First-principles data

Q: What does DFT-PBEsol give for Na2CuTaS4 [I-42m]?
A: The static dielectric constant κ is 8.7.

Q: What does DFT-PBEsol give for ScRbGeCl6 [P312]?
A: The atomic volume is 30.8 Å3/atom.

Q: What does PET-OMAD-S (machine-learned potential) give for ScLiSe2 [R-3m]?
A: The E_f is -1.62 eV per atom.

Task: estimate the r2SCAN+rVV10 result for WMo2STe3Se2 [Cm] (+3% biaxial strain in the (001) plane, other dimensions held).
Answer: mean distance to the closest neighbouring atom 2.574 Å, minimum first-shell coordination distance d_min of Mo 2.431 Å and maximum first-shell bond length around molybdenum 2.742 Å

Q: What does DFT-r2SCAN give for KTO [Pm-3m] (-2.4% uniaxial strain along [001]) (remark: doubtful: two programs disagree under PBEsol)?
A: The lowest q = 0 optical phonon frequency ν_opt (minus sign if imaginary) is -117.9 cm-1.

Task: estimate the PBEsol+SOC result for InS [Pnnm].
Answer: calculated band gap 1.35 eV
Experimentally, it has a band gap of 1.9 eV (single crystal, 300 K, optical measurements).

Q: What does DFT-PBEsol give for InNi2Pt3 [P4/mmm] (on the lattice of Pt3Ni2Au)?
A: The density of states N(E) averaged over approximately EF ± 0.2 eV is 1.086 states/eV per atom, the electron spin polarization in an energy window around EF is -50.57 % and the max. atomic spin moment ms is 0.642 μB.

Q: What does DFT-r2SCAN give for TlLaTe2 [R3m]?
A: The crystal density is 6.398 g/cm^3, the mean distance to the closest neighbouring atom is 3.302 Å, the a-axis lattice constant is 4.649 Å, the cell parameter along the c axis is 24.90 Å and the average distance from the Tl site to its 6 nearest neighbors is 3.555 Å.

Task: estimate the DFT-HSE06 result for CuTi [Pmma].
Answer: density of states N(E) averaged over approximately EF ± 0.2 eV 0.565 states/eV per atom, electron spin polarization in an energy window around EF -18.78 % and max. atomic spin moment ms 0.917 μB

Q: What does TASK give for SnPb2SSe2 [I4mm]?
A: The reciprocal of the direction-averaged inverse hole effective mass is 0.189 m₀.

Q: What does OFR2 give for BiAlZn2O6 [R3] (remark: doubtful: it includes the strain energy of another functional's geometry)?
A: The E_f is -1.65 eV per atom.

Task: estimate the DFT-PBEsol result for Al4InSb5 [I-4].
Answer: elastic constant C13 39.06 GPa, elastic constant C33 76.45 GPa, elastic constant C44 34.65 GPa, Hill-averaged Poisson ratio 0.277, estimated Vickers hardness (empirical correlation) 4.075 GPa and polycrystalline longitudinal sound velocity 4.379 km s⁻¹